DFT results

Crystal & Symmetry & Case & observed & Functional & Remark & Result \\
\hline
In2AlTe2S2 & #156 & - & - & PBE+D3(BJ) & - & lattice constant a 4.239 Å; lattice constant c 12.26 Å; density 5.011 g/cm³; mean distance to the nearest neighbour 2.627 Å; shortest distance from Te to its first shell of neighbours 2.723 Å; longest distance from Te to its first shell of neighbours 3.005 Å \\
Ir2MnF12 & #122 & - & - & PBE+U & - & lattice constant a 7.776 Å; lattice constant c 16.30 Å \\
ordered Sn0.25Ge0.25Si0.5O2 & #10 & +2.4% biaxial strain in the (001) plane & - & PBE & - & lattice constant a 4.547 Å; lattice constant b 2.962 Å; lattice constant c 8.716 Å; density 5.314 g/cm³; mean distance to the nearest neighbour 1.857 Å; shortest distance from Ge to its first shell of neighbours 1.933 Å \\
ordered In0.875Al0.125P0.25As0.75 & #6 & at 6 GPa & - & PBE & - & lattice constant a 8.339 Å; lattice constant b 4.165 Å; lattice constant c 11.75 Å; density 5.463 g/cm³; mean distance to the nearest neighbour 2.511 Å; shortest distance from In to its first shell of neighbours 2.503 Å \\
ordered W0.25Mo0.75Te2 & #25 & -1.6% biaxial strain in the (010) plane & - & rev-vdW-DF2 & - & lattice constant a 3.478 Å; lattice constant b 14.19 Å; lattice constant c 6.026 Å; density 8.333 g/cm³; mean distance to the nearest neighbour 2.722 Å; shortest distance from Mo to its first shell of neighbours 2.721 Å \\
AuCu2Sn & #40 & - & - & PBEsol & - & lattice constant a 4.322 Å; lattice constant b 10.16 Å; lattice constant c 5.709 Å; density 11.73 g/cm³; mean distance to the nearest neighbour 2.623 Å \\
CuBiS2 & Pnma & +3.6% biaxial strain in the (001) plane & CuBiS2 (Pnma): a = 6.134, b = 3.911, c = 14.548 Å (diffraction, on the paper's own axes); unstrained CuBiS2 (emplectite, Pnma): density 6.38 g/cm³ & PBE & - & lattice constant a 6.510 Å; lattice constant b 4.090 Å; lattice constant c 13.87 Å; density 6.054 g/cm³; mean distance to the nearest neighbour 2.411 Å; shortest distance from S to its first shell of neighbours 2.316 Å \\
TiOsP & #189 & - & a = 6.285, c = 3.625 Å (powder X-ray diffraction) & r²SCAN & - & lattice constant a 6.236 Å; lattice constant c 3.708 Å; density 10.73 g/cm³; mean distance to the nearest neighbour 2.453 Å; shortest distance from Os to its first shell of neighbours 2.370 Å; longest distance from Os to its first shell of neighbours 2.930 Å \\
ordered Hf0.6Zr0.4N & #166 & -2% biaxial strain in the (0001) plane & - & PBE & - & lattice constant a 3.165 Å; lattice constant c 40.24 Å; density 11.24 g/cm³; mean distance to the nearest neighbour 2.254 Å; shortest distance from N to its first shell of neighbours 2.237 Å; longest distance from N to its first shell of neighbours 2.303 Å \\
Ag3Cu2PdSn2 & R3m & - & - & PBEsol & - & lattice constant a 4.525 Å; lattice constant c 22.28 Å; density 10.02 g/cm³; mean distance to the nearest neighbour 2.749 Å \\
ordered In0.5Ga0.5S & #187 & - & - & r2SCAN+D3(BJ) & - & lattice constant a 3.717 Å; lattice constant c 15.95 Å; density 4.327 g/cm³; mean distance to the nearest neighbour 2.427 Å \\
Mg2Cd & #63 & +0.8% uniaxial strain along [010] & - & PBE & - & lattice constant a 3.251 Å; lattice constant b 16.11 Å; lattice constant c 5.027 Å; density 4.064 g/cm³; mean distance to the nearest neighbour 3.095 Å; shortest distance from Mg to its first shell of neighbours 3.086 Å \\
R8 silicon & #148 & +1% biaxial strain in the (0001) plane & unstrained Si (amorphous): density 2.3 g/cm³ (298 K) & PBE & - & lattice constant a 9.535 Å; lattice constant c 5.632 Å; density 2.524 g/cm³; mean distance to the nearest neighbour 2.374 Å; shortest distance from Si to its first shell of neighbours 2.367 Å; longest distance from Si to its first shell of neighbours 2.427 Å \\
CoNiSe2 & #164 & +2% biaxial strain in the (0001) plane & - & PBEsol & - & lattice constant a 3.685 Å; lattice constant c 4.995 Å; density 7.790 g/cm³; mean distance to the nearest neighbour 2.451 Å; shortest distance from Co to its first shell of neighbours 2.435 Å; longest distance from Co to its first shell of neighbours 2.498 Å \\
Zn4S3Te & Cm & -1% biaxial strain in the (001) plane & - & r²SCAN & - & lattice constant a 14.46 Å; lattice constant b 3.905 Å; lattice constant c 6.824 Å; density 4.701 g/cm³; mean distance to the nearest neighbour 2.367 Å; shortest distance from Zn to its first shell of neighbours 2.318 Å \\
ordered CoGe0.4Si0.6 & #123 & +0.5% biaxial strain in the (001) plane & - & PBE & - & lattice constant a 2.804 Å; lattice constant c 14.69 Å; density 7.535 g/cm³; mean distance to the nearest neighbour 2.428 Å; shortest distance from Ge to its first shell of neighbours 2.528 Å; longest distance from Ge to its first shell of neighbours 3.136 Å \\
NaMn4F13 & I-4 & - & - & PBE+U & - & lattice constant a 9.495 Å; lattice constant c 4.777 Å \\
ordered Mg0.2Zn0.8S0.6Se0.4 & #160 & - & - & PBE & - & lattice constant a 3.967 Å; lattice constant c 48.66 Å; density 4.055 g/cm³; mean distance to the nearest neighbour 2.405 Å; shortest distance from S to its first shell of neighbours 2.354 Å; longest distance from S to its first shell of neighbours 2.471 Å \\
NbMo3N4 & #10 & -1% uniaxial strain along [001] & - & r²SCAN & - & lattice constant a 4.974 Å; lattice constant b 2.888 Å; lattice constant c 5.654 Å; density 8.929 g/cm³; mean distance to the nearest neighbour 2.176 Å; shortest distance from N to its first shell of neighbours 2.168 Å \\
ordered Mg2Ge0.5Si0.5O4 & #156 & +1.6% uniaxial strain along [0001] & - & r²SCAN & - & lattice constant a 5.933 Å; lattice constant c 4.933 Å; density 3.599 g/cm³; mean distance to the nearest neighbour 1.808 Å; shortest distance from Si to its first shell of neighbours 1.634 Å; longest distance from Si to its first shell of neighbours 1.658 Å \\
ordered Sn0.5Ge0.5S0.5Se1.5 & #156 & - & - & r2SCAN+D3(BJ) & - & lattice constant a 3.669 Å; lattice constant c 12.23 Å; density 5.360 g/cm³; mean distance to the nearest neighbour 2.592 Å; shortest distance from Sn to its first shell of neighbours 2.577 Å; longest distance from Sn to its first shell of neighbours 2.666 Å \\
Fe5Ni3 & #21 & +2% biaxial strain in the (001) plane & - & PBEsol & - & lattice constant a 5.027 Å; lattice constant b 7.319 Å; lattice constant c 4.874 Å; density 8.431 g/cm³; mean distance to the nearest neighbour 2.421 Å; shortest distance from Ni to its first shell of neighbours 2.405 Å \\
Ti3Co3GeSi2 & #174 & -1.2% uniaxial strain along [1-100] & - & LDA & - & lattice constant a 5.912 Å; lattice constant c 3.651 Å; density 6.702 g/cm³; mean distance to the nearest neighbour 2.365 Å; shortest distance from Si to its first shell of neighbours 2.266 Å; longest distance from Si to its first shell of neighbours 2.565 Å \\
TiPt3SSe7 & #6 & +0.8% uniaxial strain along [010] & - & r2SCAN+D3(BJ) & - & lattice constant a 6.234 Å; lattice constant b 3.681 Å; lattice constant c 11.20 Å; density 7.869 g/cm³; mean distance to the nearest neighbour 2.468 Å; shortest distance from Ti to its first shell of neighbours 2.322 Å \\
6H-zinc sulphide & - & - & a = 3.824 Å (6H), density 4.099 g/cm³ (6H) & PBE & - & lattice constant a 3.848 Å; lattice constant c 18.88 Å; density 4.011 g/cm³; mean distance to the nearest neighbour 2.357 Å \\
ordered HgSe0.5Te0.5 & #115 & - & - & PBE & - & lattice constant a 4.581 Å; lattice constant c 6.443 Å; density 7.463 g/cm³; mean distance to the nearest neighbour 2.774 Å; shortest distance from Te to its first shell of neighbours 2.855 Å; longest distance from Te to its first shell of neighbours 2.855 Å \\
brookite titanium dioxide & #61 & - & a = 9.19 Å (oP24, on the paper's own axes), density 4.14 g/cm³ (brookite, printed as specific gravity) & PBE & - & lattice constant a 5.179 Å; lattice constant b 9.264 Å; lattice constant c 5.505 Å; density 4.017 g/cm³; mean distance to the nearest neighbour 1.888 Å; shortest distance from O to its first shell of neighbours 1.867 Å \\
Fe2RuGa & #225 & - & - & PBEsol & - & lattice constant a 5.828 Å; density 9.481 g/cm³; mean distance to the nearest neighbour 2.523 Å \\
BP (boron phosphide) & #194 & - & BP (F-43m): density 2.9 g/cm³ & rev-vdW-DF2 & - & lattice constant a 3.210 Å; lattice constant c 7.101 Å; density 2.190 g/cm³; mean distance to the nearest neighbour 1.853 Å \\
Sc3Ga2N5 & I4/mmm & - & - & PBEsol & - & lattice constant a 3.137 Å; lattice constant c 21.47 Å; density 5.411 g/cm³; mean distance to the nearest neighbour 2.090 Å; shortest distance from Ga to its first shell of neighbours 1.990 Å; longest distance from Ga to its first shell of neighbours 2.219 Å \\
PbSn9 & C2 & at 1 GPa & - & PBEsol & doubtful: the k-mesh, or the interpolation on it, may be too coarse & lattice constant a 10.37 Å; lattice constant b 8.324 Å; lattice constant c 6.235 Å \\
BaTiO3 & Pm & +1% biaxial strain in the (001) plane & - & PBEsol & doubtful & lattice constant a 4.008 Å; lattice constant c 4.018 Å; mean distance to the nearest neighbour 2.100 Å; shortest distance from O to its first shell of neighbours 1.848 Å; longest distance from O to its first shell of neighbours 2.012 Å \\